Computed values

At the SevenNet-0 (machine-learned potential) level, arsenic substituting for phosphorus (AsP) in KPO2F2 (Pnma) (1 in 4) shows a ΔE_sub of 3.88 eV.
At the HSE level, zinc-blende ScN shows a bulk modulus B0 of 152 GPa. In experiments on ScN (Fm-3m), the bulk modulus is 221 GPa (powder, synchrotron XRD in a diamond anvil cell to 53.9 GPa).
According to r²SCAN, the neutral rhodium vacancy (VRh) in La2RhGe (Amm2) (24-atom cell) has an average outward displacement of the defect's nearest neighbors of 0.105 Å and a maximum change in position of a host atom of 0.251 Å.
According to HSE, the (110) surface of eta-Mn3N2 (I4/mmm) (5.9 Å film) (remark: not the ground state) has a theoretical band-gap energy of 0.00 eV.
At the MS2 level, a (11-20)-oriented surface of TaNbC (P3m1) (7.8 Å film) shows a work function of 3.53 eV.
According to HSE, Sr substituting for La in LaScGa2 (P4/mmm) (1 in 8) (remark: doubtful: it includes the strain energy of another functional's geometry) has a ΔE_sub of 0.77 eV.
At the r²SCAN+rVV10 level, the neutral copper vacancy (VCu) (next to 4 Ag and 8 Cu) in Ag6Cu5Al (Amm2) (36-atom cell) shows a density of states within about 0.4 eV of the Fermi energy of 0.296 states/eV per atom.
At the r²SCAN level, a (010)-oriented surface of TlGeI3 (Pnma) (4.3 Å film) shows a surface energy of 0.10 J/m2.